Calculated properties

| Formula | Symmetry | Method | Remark | Result | measured |
|---|---|---|---|---|---|
| CsCl-type CsBr | - | r2SCAN meta-GGA | - | cell parameter a 4.325 angstrom; ρ_calc 4.367 g/cc; average nearest-neighbor distance 3.746 angstrom; smallest separation between any cesium atom and another atom 3.746 angstrom | a = 4.29 Å (CsCl type), density 4.44 g/cm³ (Tl-activated scintillator) |
| MnFeNi | Imm2 | optB88-vdW | doubtful: the run may have ended in a false, metastable or unconverged electronic or spin state | net magnetic moment μ 0.1 μB per atom | - |
| Si | P2_1/m | r2SCAN meta-GGA | - | V/N 21 Å3/atom | Si (Fd-3m): volume 20.02 Å³/atom (300 K, diffraction) |
| BaCdO2 | P3_121 | DFT (PBEsol) | - | lowest zone-center optical phonon frequency (negative if imaginary) 23.56 cm-1; one-third of the trace of the high-frequency dielectric tensor 4.552; n∞ (orientational average) 2.134; extraordinary minus ordinary refractive index -0.006 | - |